First-principles data

When Sr2AuP (space group No. 225) is calculated with GGA-PBEsol, the formation enthalpy is -0.9 eV per atom.
We ran HSE12s on Zr2Nb2CoIrSi4 (space group No. 21) (remark: doubtful) and found that its volume is 16 A^3/atom.
In the lab, BaCl2 (Fm-3m) shows a = 7.34 Å (fluorite). In the lab, BaCl2 (α, Pnma) shows a density of 3.86 g/cm³. When cubic BaCl2 (space group Fm-3m) is calculated with r²SCAN, the cell length a is 7.333 Å, the mass density is 3.507 g cm⁻³, the avg. NN distance rNN is 3.175 Å and the avg. distance from Ba to its 8 NNs is 3.175 Å.
Experiment gives CrSi2 (P6222) a highest zone-centre phonon of 456 cm⁻¹ (the highest Raman-active mode, at 295 K, by Raman spectroscopy, on a single crystal). We ran HSE on CrSi2 (space group No. 70) ((001) plane strained biaxially by +3%) (remark: without LO-TO splitting) and found that its highest optical phonon frequency at Γ is 526 cm-1.
Measurements on AgInTe2 (I-42d) find a volume of 33.02 Å³/atom (diffraction). When chalcopyrite AgInTe2 is calculated with GGA-PBEsol, the volume is 33 A^3/atom.
When Ni8AgAu (space group No. 10) is calculated with PBEsol+SOC, the magnetic moment per atom is 0.5 μB per atom.
We ran r²SCAN on BeCd4Se5 (space group No. 82) and found that its volume is 26 A^3/atom.
We ran AM05 on YLuV2O8 (space group No. 82) and found that its directionally averaged hole effective mass (harmonic mean) is 2.094 m_e.
When ordered SnS0.25Se0.5Te0.25 (space group No. 10) (at the lattice parameters of Pb4SSe2Te) is calculated with r²SCAN (remark: without LO-TO splitting), the highest optical phonon frequency at Γ is 140 cm-1.
We ran GGA-PBEsol on V3Rh5 (space group Amm2) and found that its electron-phonon resistivity at 300 K is 43 μΩ·cm.
When HfTiZnCu (space group No. 99) is calculated with mBEEF, the volume is 16 A^3/atom.
When Ga2AlN2As (space group No. 156) is calculated with SOGGA, the lowest q = 0 optical phonon frequency ν_opt (minus sign if imaginary) is 55.87 cm-1.
Measurements on unstrained CdS (sphalerite, F-43m) find a band gap of 2.42 eV (298 K). When zinc blende CdS (+1.5% shear, axes [110] and [001]) is calculated with HSE, the calculated minimum direct energy gap is 1.869 eV.
We ran PET-OMat-S (machine-learned potential) on ordered Hf0.25Ti0.75N (space group No. 221) and found that its formation enthalpy is -1.8 eV per atom.
We ran GGA-PBEsol on Cs2KCoH6 (space group No. 225) and found that its bulk modulus B0 is 25 GPa.
When ordered Sn0.3Ge0.1Si0.6 (space group No. 160) (+1.12% shear, axes [0001] and [11-20]) is calculated with HSEsol, the calculated energy gap is 0.4 eV.
We ran SevenNet-0 (machine-learned potential) on Cs2LiCdF6 (space group No. 139) (remark: without LO-TO splitting) and found that its highest optical phonon frequency at Γ is 323 cm-1.
When TiTaNb (space group I4mm) is calculated with r²SCAN-L, the volume is 18 A^3/atom.
We ran r²SCAN on RbK4AuP2 (space group No. 166) and found that its formation enthalpy is -0.5 eV per atom.
When In2Ga2NSb3 (space group No. 156) (at the lattice parameters of In2Al2NSb3) is calculated with r²SCAN, the lowest q = 0 optical phonon frequency ν_opt (minus sign if imaginary) is 29.82 cm-1.
Experiment gives Pd3Si (Pnma) a formation enthalpy of -253 kJ/mol (298 K). We ran HSE on Pd3Si (space group No. 221) and found that its formation enthalpy is -0.5 eV per atom.
When ZrGe (space group No. 63) ((001) plane strained biaxially by +3%) is calculated with GGA-PBEsol, the density of states within about 0.2 eV of the Fermi energy is 0.345 states/eV per atom, the average Fermi velocity is 4.258 10⁵ m/s, the E(ε) − E(0) is 22.87 meV atom⁻¹ and the mean in-plane stress σ∥ (positive = tensile) is 6.365 GPa.
We ran PET-OMat-S (machine-learned potential) on ZrAgAu (space group I4mm) and found that its formation enthalpy is -0.4 eV per atom.
We ran GGA-PBEsol on VGaF6 (space group No. 148) and found that its magnetic moment per atom is 0.2 μB per atom.